We ran DFT-PBE on 3C-SiC (ε_biax = +1% in the (111) plane) and found that its a is 4.404 angstrom, its crystal density is 3.118 g/cm^3, its average nearest-neighbor distance ⟨dNN⟩ is 1.897 angstrom, its smallest first-neighbour distance of carbon is 1.897 angstrom, its longest C–X distance (X = first-shell neighbor) is 1.910 angstrom and its ε⊥ (normal to the (111) plane) is -0.194 %. As measured, unstrained SiC (3C, F-43m) has a density of 3.2 g/cm³ (300 K). As measured, unstrained SiC (β (sphalerite), F-43m) has a = 4.348 Å (298 K).
When WC-type NbN in P-6m2 (+1% biaxial strain in the (0001) plane) is calculated with DFT-PBE, the a is 2.989 angstrom, the c lattice constant is 2.871 angstrom, the crystal density is 7.990 g/cm^3, the average nearest-neighbor distance ⟨dNN⟩ is 2.245 angstrom, the smallest first-neighbour distance of niobium is 2.245 angstrom and the longest Nb–X distance (X = first-shell neighbor) is 2.245 angstrom. Experiment gives unstrained NbN (WC type, P-6m2) a = 2.95, c = 2.772 Å (N-deficient, NbN0.80-NbN0.90). Experiment gives unstrained NbN (phase not stated) a density of 8.4 g/cm³ (298 K).
We ran DFT-PBEsol on monoclinic Ca2 N3 V1 in C2/c (at 2 gigapascals) and found that its a is 5.494 angstrom, its b-axis length is 10.27 angstrom, its c lattice constant is 11.45 angstrom, its crystal density is 3.566 g/cm^3, its average nearest-neighbor distance ⟨dNN⟩ is 1.978 angstrom and its smallest first-neighbour distance of nitrogen is 1.736 angstrom. As measured, Ca2 N3 V1 (C2/c) has a = 5.595, b = 10.41, c = 11.622 Å (powder, 293 K, diffraction, on the paper's own axes).
When AlB3N4 in Pmm2 (at 4 GPa) is calculated with PBE+D3(BJ), the a is 2.628 angstrom, the b-axis length is 5.909 angstrom, the c lattice constant is 4.693 angstrom, the crystal density is 2.630 g/cm^3, the average nearest-neighbor distance ⟨dNN⟩ is 1.494 angstrom and the smallest first-neighbour distance of aluminum is 1.657 angstrom.
When rhombohedral Hf1 Ni2 O6 Ti1 in R3 is calculated with DFT-PBE, the a is 5.200 angstrom, the c lattice constant is 13.88 angstrom, the crystal density is 6.741 g/cm^3 and the average nearest-neighbor distance ⟨dNN⟩ is 1.978 angstrom.
We ran DFT-PBE on monoclinic HfO2 in P2_1/c (ε_biax = +1% in the (001) plane) and found that its a is 5.192 angstrom, its b-axis length is 5.242 angstrom, its c lattice constant is 5.285 angstrom, its crystal density is 9.873 g/cm^3, its average nearest-neighbor distance ⟨dNN⟩ is 2.095 angstrom and its smallest first-neighbour distance of hafnium is 2.062 angstrom. In the lab, HfO2 (P21/c) shows a = 5.116, b = 5.172, c = 5.295 Å (on the paper's own axes). In the lab, unstrained HfO2 (monoclinic, baddeleyite type, P21/c) shows a density of 10.108 g/cm³ (298 K, X-ray density).
When monoclinic Co3 Fe5 in C2/m (ε_biax = +1.2% in the (001) plane) is calculated with DFT-PBEsol, the a is 4.914 angstrom, the b-axis length is 8.005 angstrom, the c lattice constant is 4.585 angstrom, the crystal density is 8.515 g/cm^3, the average nearest-neighbor distance ⟨dNN⟩ is 2.413 angstrom and the smallest first-neighbour distance of iron is 2.410 angstrom.
We ran DFT-PBE on tetragonal C2 Hf1 Zr1 in P4/mmm and found that its a is 3.309 angstrom, its c lattice constant is 4.676 angstrom, its crystal density is 9.526 g/cm^3 and its average nearest-neighbor distance ⟨dNN⟩ is 2.338 angstrom.
When rhombohedral C3 Fe15 Ga2 Tb2 in R-3m is calculated with DFT-PBE, the a is 8.669 angstrom and the c lattice constant is 12.57 angstrom.
We ran DFT-PBEsol on Ti2InC MAX phase (at 12 gigapascals) and found that its a is 3.037 angstrom, its c lattice constant is 13.65 angstrom, its crystal density is 6.776 g/cm^3, its average nearest-neighbor distance ⟨dNN⟩ is 2.279 angstrom, its smallest first-neighbour distance of titanium is 2.071 angstrom and its longest Ti–X distance (X = first-shell neighbor) is 2.071 angstrom. When Ti2InC (MAX phase, P63/mmc) at ambient pressure is measured, a = 3.13, c = 14.06 Å. When Ti2InC (P63/mmc) at ambient pressure is measured, the density is 6.19 g/cm³ (X-ray diffraction).
We ran PBE+D3(BJ) on rhombohedral Ge1 Sc2 Se2 Te2 in R3m (at 2 gigapascals) and found that its a is 3.689 angstrom, its c lattice constant is 44.58 angstrom, its crystal density is 5.458 g/cm^3, its average nearest-neighbor distance ⟨dNN⟩ is 2.668 angstrom, its smallest first-neighbour distance of germanium is 2.580 angstrom and its longest Ge–X distance (X = first-shell neighbor) is 2.825 angstrom.
We ran DFT-PBE on B2 CoFe in Pm-3m and found that its a is 2.850 angstrom, its crystal density is 8.232 g/cm^3 and its average nearest-neighbor distance ⟨dNN⟩ is 2.468 angstrom. Experiment gives it a = 2.86 Å (wairauite) and a density of 8.23 g/cm³ (wairauite, calculated from X-ray cell).
We ran DFT-PBEsol on tetragonal Co1 Fe4 Pt5 in P4/mmm and found that its a is 2.676 angstrom, its c lattice constant is 18.62 angstrom, its crystal density is 15.66 g/cm^3, its average nearest-neighbor distance ⟨dNN⟩ is 2.650 angstrom, its smallest first-neighbour distance of platinum is 2.631 angstrom and its longest Pt–X distance (X = first-shell neighbor) is 2.676 angstrom.
When MgZn2-type ScOs2 (ε_[1-100] = +1%, uniaxial) is calculated with DFT-r2SCAN (remark: doubtful: the k-mesh, or the interpolation on it, may be too coarse), the a is 5.201 angstrom and the c lattice constant is 8.553 angstrom. Measurements on unstrained ScOs2 (C14, P63/mmc) find a = 5.179, c = 8.484 Å.
When orthorhombic Co3 Pd1 in Imm2 (FM ordering) is calculated with DFT-PBEsol, the a is 2.568 angstrom, the b-axis length is 8.193 angstrom, the c lattice constant is 4.393 angstrom, the crystal density is 10.18 g/cm^3 and the average nearest-neighbor distance ⟨dNN⟩ is 2.481 angstrom.
When orthorhombic F6 Fe1 Ho1 Rb1 in Imma is calculated with PBE+U, the a is 7.638 angstrom, the b-axis length is 8.175 angstrom and the c lattice constant is 11.35 angstrom.